DFT results

We ran DFT (r2SCAN) on Be2GaBS5 [P1] and found that its volume is 16.3 Å³/atom.

When UAu2Bi7 [C2/m] is calculated with DFT (r2SCAN), the volume is 32.8 Å³/atom.

We ran r2SCAN+U on LiCrF4 [P3] and found that its volume is 10.5 Å³/atom.

When Rb2Pb2Se3 [C2/c] is calculated with r2SCAN+rVV10, the volume is 36.9 Å³/atom.

We ran DFT (r2SCAN) on TlNiO3 [R3] and found that its volume is 10.8 Å³/atom. As measured, TlNiO3 (P21/c) has a volume of 10.66 Å³/atom (diffraction).

We ran r2SCAN+D4 on P4S3Br2 [Cm] and found that its volume is 31.1 Å³/atom.

When InVF3 [R-3] is calculated with r2SCAN+U, the volume is 17.6 Å³/atom.

We ran DFT (r2SCAN) on BeSO4 [P-43n] and found that its volume is 14.5 Å³/atom. In the lab, BeSO4 (I-4) shows a volume of 11.59 Å³/atom (diffraction).